Calculated properties

With r²SCAN, we obtain for rhombohedral ordered AlP$_{0.75}$Sb$_{0.25}$ (R3m) (uniaxial strain ε = +2.4% along [0001]) a V/N of 23 Å³ per atom.
Calculations on rhombohedral FeCN$_2$ (iron carbodiimide) (R$\bar{3}$m) with PET-OMat-S (machine-learned potential) yield a V/N of 11 Å³ per atom. Experimentally, FeCN2 (P63/mmc) has a volume of 10.87 Å³/atom (293 K, diffraction).
Calculations on orthorhombic CrIr$_5$ (Cmmm) with HSE yield a V/N of 14 Å³ per atom.
With SevenNet-0 (machine-learned potential), we obtain for tetragonal Zn$_2$Al (I4/mmm) (remark: doubtful: it relaxed to a cell whose proportions differ from the given one's by over 8%) a V/N of 16 Å³ per atom.